| Crystal | Space group | System | Theory | Remark | Result | experiment |
|---|---|---|---|---|---|---|
| CdPb3SSe3 | - | neutral antisite lead on the cadmium sublattice in a sheet, supercell size: 32 atoms | HISS | - | theoretical widest gap in the density of states around EF 2.013 eV; theoretical gap between the highest occupied and lowest unoccupied levels 2.013 eV | - |
| monoclinic FH4Na5 (110) | C2/m | 9.5-Å-thick slab | optB88-vdW | doubtful: it includes the strain energy of another functional's geometry | surface energy γ 0.71 J/m^2 | - |
| fergusonite LaNbO4 | - | strontium at the lanthanum position, site fraction 1/4 | r2SCAN | - | a-axis length 7.674 angstrom; b 11.60 angstrom; c-axis length 5.424 angstrom; average distance from the dopant site to its 8 nearest neighbors 2.570 angstrom; atomic volume change ΔΩ/Ω0 2.131 % | - |
| orthorhombic GeSeTe3Zr | Cmc21 | - | r²SCAN+D3(BJ) | - | a-axis length 3.949 angstrom; b 16.88 angstrom; c-axis length 10.50 angstrom | - |
| monoclinic Al2Cs2P2S (010) | C2/m | 7.9-Å-thick slab | HSE06 | - | theoretical E_gap 2.39 eV | - |
| CsCl-type RuV | - | - | r²SCAN+rVV10 | doubtful: a missing or small moment may come from starting with too little spin, or none | volume 13.2 Å³ per atom | volume 13.50 Å³/atom (diffraction) |
| rhombohedral CaCuGaPd | R3m | - | PET-OMAD-S (machine-learned potential) | - | bulk elastic modulus 53 GPa | - |
| hexagonal AlFe3Hf2 | P63/mmc | - | PBEsol | - | a-axis length 4.950 angstrom; c-axis length 7.954 angstrom | - |
| trigonal KLi2LuSb2 (11-20) | P-3m1 | 6.9-Å-thick slab | HSE06 | - | ionisation energy 3.98 eV | - |
| rhombohedral La2O6ScY | R3 | barium at the lanthanum position (site 2 of 2), site fraction 1/6 | r2SCAN | - | substitution energy E_sub 4.43 eV | - |
| monoclinic CsHSe (110) | P21/m | 10.8-Å-thick slab | PBEsol | - | EA 1.56 eV | - |
| monoclinic F3InV (010) | C2/m | 8.0-Å-thick slab | r2SCAN | - | nearest-neighbor distance averaged over all atoms 2.000 angstrom; film thickness (nucleus to nucleus) 6.662 angstrom; shortest interatomic distance d_min 1.925 angstrom | - |
| zircon-type LuVO4 | I41/amd | - | r²SCAN+D3(BJ)-ATM | doubtful: it includes the strain energy of another functional's geometry | ΔEf -3.27 eV per atom | - |
| tetragonal CrPt14Rh | P4/mmm | neutral platinum-site vacancy (site 2 of 5), supercell size: 32 atoms | PBEsol | - | DOS near EF (about ±0.4 eV) 1.372 states/eV per atom; spin polarization P close to the Fermi level 15.03 % | - |
| LaRh3Ga2 | P6/mmm | Hg substituting for Ga, 5.56% Hg | r2SCAN | - | a-axis length 5.636 angstrom; c-axis length 3.844 angstrom; average distance from the dopant site to its 6 nearest neighbors 2.660 angstrom; atomic volume change ΔΩ/Ω0 0.797 % | - |
| monoclinic AgBaTe3V (100) | P21/m | 7.8-Å-thick slab | MS1 | - | ionisation energy 4.60 eV | - |
| trigonal AlF9V2 | P-3m1 | titanium at the vanadium position, site fraction 1/6 | WC | - | total spin moment ms of the cell 11 μ_B; largest local magnetic moment (spin contribution) 1.968 μ_B | - |
| Sc5RhAu4 | P4/mmm | (110) surface, 4.7 Å film | LDA | doubtful: it includes the strain energy of another functional's geometry | surface energy γ 1.55 J/m^2 | - |
| rhombohedral ordered YTe0.5S0.5 (11-20) | R3m | 5.9-Å-thick slab | HSE06 | - | WF 3.04 eV | - |
| CsK2AsO4 | I-42m | (100) surface, 12.7 Å film | PBEsol | - | EA 2.12 eV | - |
| monoclinic AsPd3Se (001) | C2/m | 12.8-Å-thick slab | HSEsol | - | WF 5.10 eV | - |
| monoclinic Co5Cu2Ni3 | Pm | neutral copper-site vacancy (next to 6 Co, 2 Cu and 4 Ni), 40-atom supercell, elemental reference states | SevenNet-l3i5 (machine-learned potential) | - | ΔEf 1.05 eV | - |
| rhombohedral AgBiSr (11-20) | R-3m | 10.0-Å-thick slab | optPBE-vdW | - | WF 3.76 eV | - |
| monoclinic Ag2MgSSe3Si | Cm | - | HSE06 | - | theoretical direct band gap 1.978 eV; hole conductivity effective mass (directional harmonic mean) 0.797 m0 | - |
| BaCa2Sn | Cmcm | (001) surface, 13.5 Å film | PBEsol | - | DOS near EF (about ±0.2 eV) 1.058 states/eV per atom | - |
| hexagonal SiSrZn | P63/mmc | neutral carbon in an interstitial position, supercell size: 24 atoms | HSE06 | doubtful: the average over energy may be far from the value at the Fermi level itself, and can even change the other way | DOS near EF (about ±0.4 eV) 0.210 states/eV per atom | - |
| cubic C6Cs2FeMgN6 | Fm-3m | - | PBEsol | - | theoretical widest gap in the density of states around EF 4.282 eV; theoretical gap between the highest occupied and lowest unoccupied levels 4.282 eV | - |
| monoclinic As3HfLaZn | P21/m | neutral arsenic-site vacancy (next to 2 Hf, 3 La and 1 Zn), 24-atom supercell, elemental reference states | r2SCAN | - | ΔEf 2.58 eV | - |
| monoclinic Al3Ru8Ti5 | P2/m | cadmium at the aluminum position (site 2 of 2), site fraction 1/6 | HSE06 | - | DOS near EF (about ±0.4 eV) 0.295 states/eV per atom | - |
| hexagonal FrLuO2 | P63/mmc | neutral lutetium-site vacancy, supercell size: 32 atoms | rMS-RPBEl | doubtful: the cell's symmetry or starting geometry may have kept it from a lower structure | theoretical widest gap in the density of states around EF 2.495 eV; theoretical gap between the highest occupied and lowest unoccupied levels 0.000 eV | - |
| tetragonal AuGaMg2Sr | I4mm | silver at the magnesium position, site fraction 1/10 | PBEsol | - | DOS near EF (about ±0.4 eV) 0.553 states/eV per atom | - |
| Mg5Pt2 | C2/c | (001) surface, 3.7 Å film | PBEsol | - | WF 2.93 eV | - |